DFT results

rhombohedral Hf4Ir2Co [R-3m, no. 166] | DFT (r2SCAN) | calculated energy band gap: 0.00 eV
Ag2AuIn4 [C2/m] | DFT (r2SCAN) | bulk modulus B: 60 GPa
monoclinic ordered Ba0.5Sr0.5PbSe2 [P2/m, no. 10] | RS-DDH | calculated smallest direct gap: 2.116 eV
rhombohedral CoPtAl2 [R3, no. 146] | DFT (LDA) | D(E) averaged from about 0.4 eV below to about 0.4 eV above E_F: 0.670 states/eV per atom
tetragonal Nd2FeRhO6 [P4/mmm, no. 123] | PET-OMat-S (machine-learned potential) (remark: without LO-TO splitting) | highest Γ-point phonon frequency: 732 1/cm
C6H3I2NO3 [P-1] | HSE06+D3(BJ) | calculated smallest direct gap: 2.745 eV
Mg2Au3Ag4 [C2/m] | revTPSS | D(E) averaged from about 0.2 eV below to about 0.2 eV above E_F: 0.242 states/eV per atom
tetragonal CoPdSi [P4/nmm, no. 129] | DFT-PBEsol | V/N: 12.4 Å^3/atom
orthorhombic ZrSi2O6 [C222, no. 21], at a pressure of 5 GPa | r²SCAN0 | calculated smallest direct gap: 8.022 eV
MoCr4Mg [F-43m] | PET-OMat-S (machine-learned potential) | V/N: 13.4 Å^3/atom
tetragonal CrTiNbN3 [I4mm, no. 107] | hybrid DFT (HSE06) (remark: not the ground state) | D(E) averaged from about 0.2 eV below to about 0.2 eV above E_F: 0.340 states/eV per atom | spin polarisation in the vicinity of the Fermi level: 15.92 % | maximum local spin moment: 2.651 μB
tetragonal Mg2Pt2ZnIn [P-4m2, no. 115], at a pressure of 2 GPa | DFT (r2SCAN) | V/N: 19.4 Å^3/atom
Ru4RhNi [P3m1], at 2.5 GPa | DFT-PBEsol | D(E) averaged from about 0.2 eV below to about 0.2 eV above E_F: 1.010 states/eV per atom
orthorhombic CdSnSSe [Pmm2, no. 25] | r²SCAN+rVV10 | lattice constant a: 3.978 Å | lattice constant b: 4.056 Å | c: 11.91 Å | density ρ: 5.914 g cm⁻³ | avg. NN distance r_NN: 2.690 Å | shortest bond length from S to its first coordination sphere: 2.545 Å
orthorhombic CoC4N2H4F2 [Cmmm, no. 65] | r²SCAN+rVV10 (remark: not the ground state) | maximum local spin moment: 2.755 μB
tetragonal SrCuGe3 [I4mm, no. 107], keeping the SrPdGe3 lattice | PET-OMAD-S (machine-learned potential) | Hill-averaged shear modulus G_H: 22.71 GPa | isotropic Young's modulus in the Voigt–Reuss–Hill (VRH) scheme: 60.05 GPa | elastic stiffness coefficient c11: 78.48 GPa | elastic stiffness coefficient c12: 58.09 GPa | elastic stiffness coefficient c13: 37.23 GPa | elastic stiffness coefficient c33: 85.76 GPa
monoclinic Pt3Ni5Ge3Si5 [Cm, no. 8] | DFT-PBEsol | V/N: 13.5 Å^3/atom
triclinic C7H7NO3S [P-1, no. 2] | evGW0@r²SCAN | calculated energy band gap: 4.93 eV
rhombohedral TaTi3V6W2 [R-3m, no. 166], ordered, space group R-3m, 50% unlike pairs | DFT (r2SCAN) | formation energy: 0.00 eV per atom
MgBe3S3Se [Pmm2], on the lattice of CdBe3S3Se | hybrid DFT (HSE06) | calculated energy band gap: 3.73 eV
rhombohedral Sr2TeI2 [R-3m, no. 166] | HSE06+D3 | calculated smallest direct gap: 4.168 eV | Hill-averaged shear modulus G_H: 7.16 GPa | isotropic Young's modulus in the Voigt–Reuss–Hill (VRH) scheme: 18.12 GPa | elastic stiffness coefficient c11: 34.44 GPa | elastic stiffness coefficient c12: 8.97 GPa | elastic stiffness coefficient c13: 6.47 GPa
hexagonal ZnTe [P6422, no. 181], at a pressure of 2 GPa | TPSSh | calculated energy band gap: 1.29 eV [experiment: ZnTe (phase not stated) at ambient pressure: band gap = 2.26 eV (300 K, direct; zincblende and wurtzite not distinguished)]
cubic CrAl [Fd-3m, no. 227] | HISS | V/N: 15.4 Å^3/atom
tetragonal CrPd2Ag [P4/mmm, no. 123], at a pressure of 4 GPa | hybrid DFT (HSE06) | calculated energy band gap: 0.00 eV
hexagonal Ni3CuInBi [P-6m2, no. 187] | hybrid DFT (HSE06) | lowest optical phonon frequency at Γ (imaginary shown as negative): -36.68 1/cm
tetragonal Ca2MgPd4Ga3 [P-4m2, no. 115] | DFT (r2SCAN) | D(E) averaged from about 0.2 eV below to about 0.2 eV above E_F: 0.409 states/eV per atom
tetragonal Sr2ZnBN3 [P4/mmm, no. 123] | MACE-MPA-0 (machine-learned potential) | lowest optical phonon frequency at Γ (imaginary shown as negative): -295.2 1/cm
CrN [I4/mmm] | PET-OMat-S (machine-learned potential) | bulk modulus B: 197 GPa [experiment: CrN (Pnma): bulk modulus = 262 GPa (powder, 295 K, synchrotron XRD in a diamond-anvil cell)]
Mn4GaPb3 [R3] | SevenNet-l3i5 (machine-learned potential) | elastic stiffness coefficient c11: 28.04 GPa | elastic stiffness coefficient c12: 91.14 GPa | elastic stiffness coefficient c13: 32.66 GPa | elastic stiffness coefficient c33: 101.7 GPa | elastic stiffness coefficient c44: 4.73 GPa
InHfTi2N4 [P2/m], +4.5% shear strain between [001] and [010] | DFT (r2SCAN) | avg. NN distance r_NN: 2.170 Å | shortest bond length from N to its first coordination sphere: 2.143 Å | distance from N to its farthest first-shell neighbor: 2.289 Å
SrPbHf2O6 [Pmma], Pmma order with 67% unlike pairs | DFT-PBEsol (remark: doubtful) | absorption edge at α = 10 μm⁻¹: 4.099 eV
monoclinic ordered In0.2Ga0.8N [Cm, no. 8], at a pressure of 6 GPa | DFT-PBEsol | V/N: 11.7 Å^3/atom